Simulation summary

rVV10 gives C14H16Cl2N2O6 (P-1, no. 2) (P = 1 GPa) a mean atomic volume of 8.9 Å3/atom. Experiment gives C14H16Cl2N2O6 (P-1) at ambient pressure a volume of 9.91 Å³/atom (180 K, diffraction).
r²SCAN+D3(BJ) predicts that Ti4S6TeSe (P1, no. 1) has a mean atomic volume of 20.6 Å3/atom.
PET-OMat-S (machine-learned potential) gives RhBiTe (P213) (at 3 GPa) a mean atomic volume of 23.3 Å3/atom.
PBEsol gives Gd3Te2F4 (I4/mmm, no. 139) a mean atomic volume of 19.0 Å3/atom.
SevenNet-0 (machine-learned potential) predicts that Sc3N (R-3c) (-1% biaxial strain in the (10-10) plane) has a mean atomic volume of 18.3 Å3/atom.
PET-OMAD-S (machine-learned potential) gives Rh2CoTe2Se2 (Imma, no. 74) a mean atomic volume of 20.1 Å3/atom.
PET-OMat-S (machine-learned potential) predicts that Cu4KRbCl4I2 (Pm, no. 6) (under biaxial strain of +1.5% in the (100) plane) has a mean atomic volume of 27.8 Å3/atom.
r²SCAN+rVV10 predicts that Ge2SeTe (R3m, no. 160) (R3m ordering, 40% unlike pairs) has a mean atomic volume of 26.8 Å3/atom.
rVV10 predicts that Bi2ScTe4 (R-3m, no. 166) has a mean atomic volume of 33.5 Å3/atom.
rev-vdW-DF2 predicts that As2Se3 (C2/m, no. 12) (+1% uniaxial strain parallel to [010]) has a mean atomic volume of 24.1 Å3/atom. Experimentally, unstrained As2Se3 (C2/m) has a volume of 23.13 Å³/atom (diffraction).
MACE-MPA-0 (machine-learned potential) gives In2Ga5P4Sb3 (R3m, no. 160) a mean atomic volume of 26.1 Å3/atom.
PBEsol gives SnGePb10 (P3m1, no. 156) a mean atomic volume of 39.0 Å3/atom.
HSE06+D3(BJ) predicts that CH3N3O2S (P-1, no. 2) (P = 1.5 GPa) has a mean atomic volume of 10.4 Å3/atom. In experiments on CH3N3O2S (P-1) at ambient pressure, the volume is 11.45 Å³/atom (120 K, diffraction).
MACE-MPA-0 (machine-learned potential) predicts that PdCo9Fe2 (P3m1, no. 156) (-1% uniaxial strain parallel to [0001]) has a mean atomic volume of 11.6 Å3/atom.
SevenNet-0 (machine-learned potential) gives CaFeF5 (Immm) a mean atomic volume of 15.4 Å3/atom. In the lab, CaFeF5 (P21/c) shows a volume of 14.11 Å³/atom (diffraction).
r²SCAN predicts that CuInS (R-3m, no. 166) has a mean atomic volume of 22.4 Å3/atom.
HSE06 predicts that MgSr2Te3 (P-3m1, no. 164) (P3m1 ordering, 17% unlike pairs) has a mean atomic volume of 33.4 Å3/atom.
LDA predicts that CdSn2O2I2 (C2/m, no. 12) has a mean atomic volume of 23.2 Å3/atom.
HSE06 predicts that InTi2N (R-3m, no. 166) has a mean atomic volume of 14.1 Å3/atom.
PBEsol predicts that Hf3CN2 (C2/m, no. 12) (C2/m ordering, 44% unlike pairs) has a mean atomic volume of 11.6 Å3/atom.
rev-vdW-DF2 gives NbSnVS6 (Cm, no. 8) a mean atomic volume of 19.8 Å3/atom.
EAM (force field) gives MgFe2Pd9 (P4/mmm) a mean atomic volume of 14.7 Å3/atom.
MACE-MPA-0 (machine-learned potential) predicts that Sn5C4O (Immm, no. 71) (under biaxial strain of +3% in the (001) plane) has a mean atomic volume of 14.2 Å3/atom.
PET-OMat-S (machine-learned potential) gives In2Co2Y3La (Cm, no. 8) (under biaxial strain of -1% in the (001) plane) a mean atomic volume of 24.5 Å3/atom.